First-principles data

[HSE06] ZrBaN2, (100)-cut slab, ca. 10 Å thick, outermost barium exchanged for strontium: theoretical bandgap = 2.0 eV
[N12] inverse perovskite Ba3PbO (space group Pm-3m): volume = 32 Å^3/atom [experimental value: volume 32.54 Å³/atom (diffraction)]
[HSE06] ZnPd3Ca2 (space group #166), Zr on the Ca site (Zr_Ca), on 1 of 8 sublattice sites: substitutional energy = 1.1 eV
[BEEF-vdW] Al9Nb2Ta (space group #12) (remark: doubtful: it includes the strain energy of another functional's geometry): formation energy from the elements = -0.4 eV per atom